DFT results

With PET-OMat-S (machine-learned potential), we obtain for orthorhombic Nb2MgO5 (Cmcm, #63) (remark: without LO-TO splitting) a maximum zone-center phonon frequency (no LO-TO splitting) of 916 cm-1.

Calculations on cubic Y3MgC (Pm-3m, #221) with GGA-PBEsol yield a νH of 0.286, a polycrystalline longitudinal sound velocity of 5.228 km s⁻¹, an aggregate shear-wave velocity VS of 2.860 km s⁻¹ and a Debye temperature (elastic) of 329.3 K.

When unstrained NbS (P-6m2) is measured, the volume is 15.55 Å³/atom (diffraction). With GGA-PBEsol, we obtain for hexagonal NbS (P-6m2, #187) (-2% biaxial strain in the (10-10) plane) a V/N of 14.8 Å³ per atom.

With HSE, we obtain for tetragonal ZnCu2GeTe4 (I-4, #82) (-1% uniaxial strain along [100]) a calculated lowest direct bandgap of 0.726 eV.

Calculations on cubic SnNiSb (F-43m, #216) with GGA-PBEsol yield a lowest optical-branch frequency at the BZ center (negative for an imaginary mode) of 126.2 cm-1.

Calculations on SrAg2AlGe (C2) with HSE yield a V/N of 22.0 Å³ per atom.

With r²SCAN, we obtain for tetragonal Sr4GeS5 (I4, #79) (at 2 GPa) a lattice constant a of 9.298 Å, a cell length c of 5.930 Å, a calculated density of 3.780 g/cm3 and an average distance from each atom to its closest neighbor of 2.799 Å.

Calculations on BaMg2Pt (R3m) with LDA yield a N(E) within ~0.2 eV of EF of 0.611 states/eV per atom and a mean carrier speed at the Fermi energy of 4.617 10⁵ m/s.

With LDA, we obtain for orthorhombic SO2 (Ama2, #40) (remark: doubtful: it includes the strain energy of another functional's geometry) a heat of formation of -1.20 eV/atom.

With r²SCAN, we obtain for MgGa2Se4 (Fd-3m) (remark: without LO-TO splitting) a maximum zone-center phonon frequency (no LO-TO splitting) of 287 cm-1.

In the lab, SiO2 (phase not stated) shows a band gap of 9.0 eV (300 K). Calculations on moganite (SiO2) (C2/c) with HSE yield a calculated energy band gap of 7.77 eV.

Calculations on hexagonal LiCsS (P-6m2, #187) with r²SCAN yield a calculated energy band gap of 2.78 eV.

With vdW-DF3-opt2, we obtain for alpha-Sn (+2.25% shear strain between [110] and [001]) a N(E) within ~0.2 eV of EF of 0.087 states/eV per atom.

With GAM, we obtain for hexagonal Ti2Hf (P-62m, #189) a V/N of 19.3 Å³ per atom.

In the lab, Co2SrP2 (I4/mmm) shows a volume of 16.71 Å³/atom (diffraction). With SevenNet-l3i5 (machine-learned potential), we obtain for trigonal Co2SrP2 (P3221, #154) a V/N of 16.2 Å³ per atom.

Calculations on rhombohedral GaBiSb2S6 (R3m, #160) with r2SCAN+D3(BJ)-ATM yield a heat of formation of -0.42 eV/atom.

Calculations on trigonal MgRaPH (P3m1, #156) (-0.5% biaxial strain in the (0001) plane) with HSE yield a calculated energy band gap of 2.70 eV.

Calculations on tetragonal Ir5ZrP (P4/mmm, #123) with HSE yield a N(E) within ~0.2 eV of EF of 0.323 states/eV per atom, a Hill-averaged shear modulus GH of 154.3 GPa, a modulus of elasticity (Hill average) of 396.0 GPa, an elastic modulus C11 of 480.5 GPa, an elastic modulus C12 of 236.4 GPa and an elastic modulus C13 of 192.6 GPa.

When Pt2CoCr (P4/mmm) is measured, the volume is 13.66 Å³/atom (diffraction). Calculations on tetragonal Pt2CoCr (P4/mmm, #123) with MS-PBEl yield a V/N of 13.6 Å³ per atom.

With GGA-PBEsol, we obtain for rhombohedral ordered Mg0.5Cd0.5O (R3m, #160) a lowest optical-branch frequency at the BZ center (negative for an imaginary mode) of 83.77 cm-1, an isotropic average of the lattice thermal conductivity tensor at 300 K of 21.83 W m-1 K-1, a phonon thermal conductivity κph in the plane normal to c at 300 K of 25.82 W m-1 K-1, a lattice thermal conductivity in the c direction at 300 K of 13.86 W m-1 K-1 and an isotropic average of the lattice thermal conductivity tensor at 300 K in the absence of isotopic disorder of 23.16 W m-1 K-1.

With HSE, we obtain for trigonal AlSiTe3 (P-31m, #162) a calculated energy band gap of 1.69 eV.

With r2SCAN+rVV10, we obtain for Cd3Be2SeTe4 (I-4m2) a direction-averaged hole mass mh (harmonic mean) of 0.276 m_0.

Calculations on Ga3AlN2P2 (Amm2) with HISS yield a me* of 0.21 m_0.

Calculations on CaZr2Ag2 (I4/mmm) with GGA-PBEsol yield a V/N of 23.2 Å³ per atom.

With r²SCAN, we obtain for tetragonal MgZn2Nb (P4/mmm, #123) (on the lattice of NbZn2Al) an average distance from each atom to its closest neighbor of 2.750 Å and an average Mg-site bond length (12 nearest neighbors) of 2.770 Å.

Calculations on cubic PbIrZrLi (F-43m, #216) with GGA-PBEsol (remark: doubtful: two programs disagree under PBEsol) yield a me* of 1.04 m_0.

Calculations on trigonal In2Mg3 (P-3m1, #164) with r²SCAN yield a calculated density of 3.995 g/cm3, an average distance from each atom to its closest neighbor of 2.969 Å, a lattice constant a of 4.833 Å, a cell length c of 6.217 Å and an average In-site bond length (11 nearest neighbors) of 3.176 Å.

With GGA-PBEsol, we obtain for tetragonal In2CoSc3 (P4/mmm, #123) (+1.2% biaxial strain in the (110) plane) a V/N of 19.6 Å³ per atom.

Calculations on cubic ordered Rb0.25Li1.75O (P-43m, #215) with LDA (remark: doubtful: it includes the strain energy of another functional's geometry) yield a heat of formation of -1.74 eV/atom.

With SevenNet-0 (machine-learned potential), we obtain for monoclinic In2AlGaSb4 (Cm, #8) a V/N of 33.3 Å³ per atom.

With PET-OMat-S (machine-learned potential), we obtain for orthorhombic NbTa5 (Cmmm, #65) a V/N of 18.3 Å³ per atom.

In experiments on unstrained Si3N4 (cubic spinel, Fd-3m), the band gap is 4.8 eV (powder, soft X-ray absorption and emission spectroscopy). Calculations on γ-Si3N4 (+4.5% uniaxial strain along [111], other dimensions held) with HLE17 yield a calculated energy band gap of 3.82 eV.